* CaGa2Se4 (calcium selenogallate) (I-4, #82): GLLB-SC calculated lowest direct bandgap 3.864 eV
* 2H-copper indium oxide: PBE lowest optical phonon frequency at Γ (imaginary shown as negative) 37.02 cm-1
* Zr4CN3 (Cmmm, #65), biaxially strained by +1.5% in the (001) plane, cell otherwise fixed: PBE average distance from each atom to its closest neighbor 2.325 Å, shortest N–neighbor distance in the first coordination shell 2.331 Å, maximum first-shell bond length around nitrogen 2.373 Å
* ordered Cd0.5Zn0.5S (P3m1, #156), ε_[1-100] = -2.4%, uniaxial: HSE06@PBE calculated band-gap energy 2.38 eV
* Zr2NbN3 (Cmcm, #63): PBE density of states within about 0.4 eV of the Fermi energy 0.406 states/eV per atom
* HfSiO4 (hafnium silicate) (Fmmm, #69), ε_biax = -1.2% in the (100) plane: PBEsol atomic volume 23.2 Å³/atom; vs experiment: unstrained HfSiO4 (I41/amd): volume = 10.73 Å³/atom (diffraction)
* ScInAlN3 (P3m1, #156): PBEsol electron effective mass m* 0.60 m₀
* Ag3FBr2 (P-3m1, #164): PBE enthalpy of formation -0.56 eV atom⁻¹
* EuHfO2Cl2 (P4mm, #99): r2SCAN total magnetic moment per atom 1.15 μB/atom
* SnMgO2 (P21/m, #11): HSE06@PBE calculated band-gap energy 2.61 eV
* ordered Fe2In0.5Al0.5B2 (Cmmm, #65): AM05 (remark: not the ground state) total magnetic moment per atom 0.52 μB/atom
* HfSi5C4Ge2 (Pmm2, #25): PBE maximum first-shell bond length around germanium 2.406 Å
* ordered Mg0.5Cd1.5SnO3 (P3m1, #156), keeping the MgCd3Zn2O6 lattice: WC density of states within about 0.4 eV of the Fermi energy 0.158 states/eV per atom
* ZrVWC2 (R3m), +2.4% biaxial strain in the (0001) plane: PBEsol (remark: doubtful: the k-mesh, or the interpolation on it, may be too coarse) density of states within about 0.2 eV of the Fermi energy 0.319 states/eV per atom
* LaYGa2O6 (P3m1, #156): WC electron effective mass m* 0.32 m₀
* TiCrC2 (R-3m, #166), ε_biax = -1.6% in the (11-20) plane: r2SCAN density of states within about 0.2 eV of the Fermi energy 0.450 states/eV per atom, mean carrier speed at the Fermi energy 3.135 10⁵ m/s
* tetragonal strontium hafnate (I4/mcm, #140): PBEsol a-axis lattice constant 5.714 Å, lattice parameter c 8.271 Å, crystal density 7.725 g/cm^3, average distance from each atom to its closest neighbor 2.174 Å, shortest Sr–neighbor distance in the first coordination shell 2.588 Å, maximum first-shell bond length around strontium 2.857 Å; vs experiment: SrHfO3 (perovskite): density = 7.74 g/cm³ (from unit-cell volume)
* HfSn3O8 (Pmmm, #47): PBEsol enthalpy of formation -2.24 eV atom⁻¹
* HfNbO4 (P21/c, #14): PBEsol (remark: doubtful: it includes the strain energy of another functional's geometry) enthalpy of formation -3.20 eV atom⁻¹
* In2Te5 (diindium pentatelluride) (I4/m, #87): PBE elastic stiffness constant C33 47.09 GPa, elastic stiffness constant C44 8.65 GPa, Poisson's ratio ν_H in the Hill approximation 0.165, aggregate compressional wave velocity V_P 2.270 km s⁻¹, aggregate shear-wave velocity V_S 1.438 km s⁻¹, elastic-constant Debye temperature T_D 140.5 K
* InAg7O4 (R-3m): MACE-MPA-0 (machine-learned potential) (remark: doubtful: it relaxed to a cell whose proportions differ from the given one's by over 8%) lowest optical phonon frequency at Γ (imaginary shown as negative) -50.38 cm-1
* AuSbS2 (C2/m, #12), 0.5 GPa: PBE density of states at the Fermi energy 0.227 states/eV per atom, mean carrier speed at the Fermi energy 7.873 10⁵ m/s
* hexagonal mercuric oxide: PBE+D3(BJ) atomic volume 16.9 Å³/atom; vs experiment: HgO (Imm2): volume = 16.13 Å³/atom (diffraction)
* YRu3SnSi (P-6m2): PBE density of states within about 0.2 eV of the Fermi energy 0.925 states/eV per atom, spin polarisation near the Fermi level -12.57 %, largest atomic spin magnetic moment 0.202 Bohr magnetons